DFT results

ScZrGa2 in Pmmm / MACE-MPA-0 (machine-learned potential) / V/N: 19 A^3/atom
hcp Sc / DFT (PBEsol) / V/N: 24 A^3/atom; vs measured: volume = 24.97 Å³/atom (diffraction)
half-Heusler BiPtCe / DFT (PBE) / V/N: 27 A^3/atom
SnSiO4 in P21/c / r2SCAN meta-GGA / V/N: 10 A^3/atom
GaAl4Sb5 in Cm, +1.2% biaxial strain in the (100) plane / PET-OMat-S (machine-learned potential) / V/N: 31 A^3/atom
Pt2Ni2GeSi3 in Pm / DFT (PBEsol) / V/N: 14 A^3/atom
SnGeSi₂O₈ in C2, +2% biaxial strain in the (010) plane / MACE-MPA-0 (machine-learned potential) / V/N: 17 A^3/atom
Ti₂WTaSi₄ in Pmm2, -2% biaxial strain in the (100) plane / PET-OMat-S (machine-learned potential) / V/N: 15 A^3/atom